Calculated properties

InBr (Cmcm) / PBE0 / static dielectric constant 43.0 [experiment: static permittivity 34.7]
chlorargyrite (AgCl) / r²SCAN0 / static dielectric constant 10.8 [experiment: static permittivity 11.2 (293 K, at 10 kHz)]
phenacite (Be2SiO4) / DFT (PBE) / static dielectric constant 6.3 [experiment: static permittivity 6.21 (phenakite)]
gamma-CuI (F-43m) / DFT (PBE) / static dielectric constant 8.1 [experiment: static permittivity 6.5]
cubic SrF2 (Fm-3m) / DFT (PBE) / static dielectric constant 7.8 [experiment: static permittivity 6.5 (300 K, at 500 Hz-100 GHz)]
bromargyrite (AgBr) / r2SCAN meta-GGA / static dielectric constant 12.2 [experiment: static permittivity 12.2 (298 K, at 1 MHz)]
tetragonal AgGaS2 / HSEsol / static dielectric constant 8.4 [experiment: static permittivity 8.37 (chalcopyrite)]
beta-K2CrO4 / r2SCAN meta-GGA / static dielectric constant 7.1 [experiment: static permittivity 7.3 (293 K)]
Ca2AlTaO6 (P2_1/c) / r²SCANh / static dielectric constant 20.8 [experiment: Ca(Al0.5Ta0.5)O3 (alloy, perovskite, P21/c): static permittivity 20 (ceramic, microwave frequency)]
rock-salt LiI / DFT (PBEsol) / static dielectric constant 14.2 [experiment: static permittivity 16.85]
Bi4Si3O12 (I-43d) / BLYP / static dielectric constant 16.0 [experiment: static permittivity 13.7 (single crystal, dielectric measurement versus frequency)]
AgI (F-43m) / HSE06 hybrid DFT / static dielectric constant 6.5 [experiment: static permittivity 10 (sphalerite)]
orthorhombic LaGaO3 / r²SCANh / static dielectric constant 26.1 [experiment: static permittivity 27 (by microwave measurement, on a polycrystal)]
Li2GeO3 (Cmc2_1) / B3LYP / static dielectric constant 6.6 [experiment: static permittivity 9.5]
BaNd2Ti3O10 (P2_1/m) / HSE06+D3 (remark: it relaxed far from the starting structure) / static dielectric constant 46.1 [experiment: BaNd2Ti3O10 (phase not stated): static permittivity 60 (ceramic, at 4.2 GHz)]
BaGd2ZnO5 (Pnma) / HSEsol / static dielectric constant 21.0 [experiment: static permittivity 17.2 (ceramic, at 9.8 GHz)]
wurtzite ZnS (P6_3mc) / r2SCAN meta-GGA / static dielectric constant 8.3 [experiment: ZnS (phase not stated): static permittivity 8.4]
rock-salt NaBr / r2SCAN meta-GGA / static dielectric constant 6.1 [experiment: static permittivity 5.99 (at 2 MHz)]
PbO (P4/nmm) / r2SCAN meta-GGA / static dielectric constant 14.5 [experiment: static permittivity 25.9 (tetragonal, 298 K)]
ErFeO3 (Pnma) / r²SCAN, with HSE06's ε∞ / static dielectric constant 28.1
spinel ZnGa2O4 / B3LYP / static dielectric constant 11.1 [experiment: static permittivity 10.5 (microwave Hakki-Coleman resonator)]
Ba3MgNb2O9 (P-3m1) / r2SCAN meta-GGA / static dielectric constant 38.2 [experiment: static permittivity 32 (perovskite, ceramic, at about 10 GHz)]
SmPO4 (P21/c) / HSEsol / static dielectric constant 10.6 [experiment: static permittivity 11.1 (ceramic, microwave frequency)]
LiMgVO4 (Cmcm) / r²SCAN+D4 / static dielectric constant 8.8 [experiment: static permittivity 9.1 (microwave dielectric measurement)]